Simulation summary

[r²SCAN+rVV10 with HSE06 band edges] RbYS2 (space group R-3m), Rb on Y's site (remark: further charges may be stable): (-/2-) defect level above the top of the valence band = 1.07 eV, (-/2-) defect level below the bottom of the conduction band = 2.20 eV
[r²SCAN with HSE06 band edges] Ir2S3 (space group Pbcn, orthorhombic), vanadium atom occupying an Ir lattice site: ZPL energy for electron capture by the 0 charge state = 0.90 eV, structural relaxation energy after a defect of charge 0 captures an electron = 0.33 eV, mean phonon energy E_ph for capture of an electron by the 0 charge state = 28 meV, Huang–Rhys factor S (lower bound, electron capture, q = 0) = 11.7, classical barrier for nonradiative electron capture in the 0 charge state = 0.25 eV, E_em (radiative e⁻ capture, initial charge 0) = 0.57 eV
[HSE06] VMoO5 (space group P4/n, tetragonal), (2 0 1)-oriented surface, O-terminated, with O (out of VO2), VO (out of VO2) and O beneath, from the bulk band edges: conduction band minimum below the vacuum level = 4.8 eV
[r2SCAN] hexagonal TaB2, dilute Cr impurity (remark: it replaces Ta): solution energy at the solubility limit = -0.24 eV, solute misfit volume = -2.0 Å³ per solute atom, impurity moment μ_imp = 2.7 Bohr magnetons
[r²SCAN+rVV10 with HSE06 band edges] Cu2MoSe4 (space group P-42m, tetragonal), N atom occupying a Se lattice site (N_{Se}), Δμ at the growth limit of lowest defect ΔH_f: ΔE_f(q = 0) with the Fermi energy at the VBM = 2.59 eV, ΔE_f(q = -1) with the Fermi energy at the VBM = 3.19 eV
[r²SCAN with HSE06 band edges] orthoenstatite-type MgGeO3, Al atom occupying a Mg lattice site (Al_{Mg}), on the 8c site with fractional coordinates (0.15, 0.12, 0.16) (remark: further charges may be stable): unpaired-spin count for q = +1 = 0.00, unpaired-spin count for q = 0 = 1
[HSE06] Cu2O (space group Pn-3m), interstitial H next to interstitial H (remark: the host may rearrange around H_i–H_i(-2); the host may rearrange around H_i(-1)): E_bind (H_{i}[-] + H_{i}[-] → (H_{i}–H_{i})[2-], positive if bound) = 0.55 eV
[r2SCAN] MnTe2 (space group Pnnm, orthorhombic), (1 1 0)-oriented surface, Te-terminated, with Te and 2 Mn beneath: local moment on the manganese atoms nearest the surface = 4.07 Bohr magnetons
[r²SCAN+U] FeSnF6 (space group P-1, triclinic), (1 1 0)-oriented surface, F-terminated, with 2 F beneath, from the bulk band edges: conduction band minimum below the vacuum level = 5.2 eV
[r²SCAN+U] Ca3Mo2O7 (space group Cc, monoclinic), (1 1 0)-oriented surface, terminated by O (out of CaO), with Ca (out of CaO) and MoO2 beneath, from the bulk band edges: ionization potential (IP) = 4.0 eV
[HSE06] Si2N2O (space group Cmc21), C on N's site next to a vacancy of O: spin magnetic moment in the +2 charge state = 1 Bohr magnetons, spin magnetic moment in the +1 charge state = 0 Bohr magnetons, spin magnetic moment in the 0 charge state = 1 Bohr magnetons, spin magnetic moment in the -1 charge state = 0 Bohr magnetons, spin magnetic moment in the -2 charge state = 1 Bohr magnetons
[r²SCAN+rVV10] C15H10CsNO4 (space group P2_1, monoclinic): exfoliation energy of the unrelaxed monolayer = 45.6 meV/Å², bulk interlayer spacing = 11.19 Å, minimum interlayer atom–atom distance = 2.15 Å
[r²SCAN+U] NiSeO3 (space group Pnma): energy above hull (E_hull) = 17 meV/atom, density = 5.59 g cm⁻³
[r²SCAN with HSE06 band edges] Ta2Ni3S8 (space group Pbam, orthorhombic), S interstitial (S_{i}), Δμ at the growth limit of lowest defect ΔH_f: formation energy (E_F = E_g/2) = 0.99 eV
[r2SCAN] AgZn2GaSe4 (space group I-42m, tetragonal), excess electron self-trapped as a small polaron (remark: no self-trapped carrier was found): trapping energy = 0.00 eV
[r2SCAN] Sc5Ag4Si6 (space group Immm, orthorhombic), (0 1 1)-oriented surface, Ag-terminated, with Si beneath: workfunction = 4.1 eV
[r²SCAN+rVV10] SrMnBi2 (space group I4/mmm), dilute Si solute (remark: it replaces Bi; with a chemical potential of -0.29 eV for the replaced atom): solution enthalpy referenced to the pure solute element = 0.35 eV
[r²SCAN+rVV10] Hg2CdSeS2 (space group Cmc2_1, orthorhombic), (1 1 0)-oriented surface, HgCdSeS-terminated, with Hg2S2 beneath: E_surf = 0.4 J/m^2
[r²SCAN+rVV10] AlICl6 (space group P21), self-trapped hole: trapping energy = 0.22 eV, trap level above the valence band edge = 0.73 eV, lattice deformation energy = 0.51 eV
[r²SCAN with HSE06 band edges] As2O5 (space group P212121), interstitial O (remark: further charges may be stable): unpaired-spin count for q = 0 = 0.00, unpaired-spin count for q = -1 = 1
[r2SCAN] cubic SrTiO3, (1 1 0)-oriented surface, terminated by a half layer of O, with SrTiO beneath, from the bulk band edges: conduction band minimum below the vacuum level = 4.1 eV [experiment: SrTiO3 (perovskite, Pm-3m): electron affinity = 4.1 eV (single crystal)]
[r²SCAN+rVV10] Ba2GaGeN (space group P2_1/m, monoclinic), (1 0 -1)-oriented surface, Ge-terminated, with Ba beneath: E_surf = 0.8 J/m^2
[r²SCAN+rVV10 with HSE06 band edges] V2O3(SeO3)2 (space group P2_1/c, monoclinic), vacancy on the vanadium sublattice (v_{V}), Wyckoff position 4e (0.39, 0.13, 0.63), at the chemical potential limit most favorable to the defect: ΔE_f(q = +3) with the Fermi energy at the VBM = 1.98 eV, ΔE_f(q = +2) with the Fermi energy at the VBM = 2.62 eV, ΔE_f(q = +1) with the Fermi energy at the VBM = 4.06 eV, ΔE_f(q = 0) with the Fermi energy at the VBM = 6.03 eV, ΔE_f(q = -1) with the Fermi energy at the VBM = 7.42 eV, ΔE_f(q = -2) with the Fermi energy at the VBM = 9.84 eV
[r2SCAN] tetragonal TiBe12, pair of Be_Ti and Ti_Be antisite defects, charge: 0: antisite pair formation energy (nearby sites) = 3.97 eV
[r²SCAN with HSE06 band edges] AgHfO(AsO4) (space group C2/c, monoclinic), vacancy on the O sublattice (V_{O}), atomic position 4e: 0, 0.07, 0.25 (remark: further charges may be stable; The perfect crystal gains by a distortion that a defect or a carrier set off in another calculation, so it is probably unstable at 0 K, and these numbers are for the undistorted form): unpaired-spin count for q = +2 = 0.00, unpaired-spin count for q = +1 = 1, unpaired-spin count for q = 0 = 0.00
[HSE06] Pb(OH)Cl (space group Pnma, orthorhombic), (0 0 1)-oriented surface, Cl-terminated, with H beneath, from the bulk band edges: conduction band minimum below the vacuum level = 2.4 eV
[r²SCAN with HSE06 band edges] Ag2SiO3 (space group P2_12_12_1, orthorhombic), P atom occupying a Si lattice site (P_{Si}), chemical potential limit: equilibrium with host decomposition phases: formation energy (E_F = E_g/2) = 0.88 eV
[r²SCAN+rVV10] Sr(H2PO2)2 (space group C2/c), (001) surface, ending in HO over O, from the bulk band edges: ionization potential (IP) = 7.3 eV
[HSE06] AuSbTe (space group C2/c), (001) surface, ending in Te over Au, from the bulk band edges: ionization potential (IP) = 5.5 eV
[HSE06] BaZrGeO5 (space group C2/c, monoclinic), (1 1 0)-oriented surface, O-terminated, with Ba beneath, from the bulk band edges: ionization potential (IP) = 8.2 eV
[r2SCAN] Nb3Si1.5Ga0.5 (space group P4/mbm), random alloy: cell volume per atom = 16 A^3/atom
[r²SCAN+rVV10] ordered Mg0.5Cd0.5Te (space group Amm2, orthorhombic), (0 0 1)-oriented surface, terminated by a half layer of Mg, with 2 Te beneath, from the bulk band edges: conduction band minimum below the vacuum level = 2.9 eV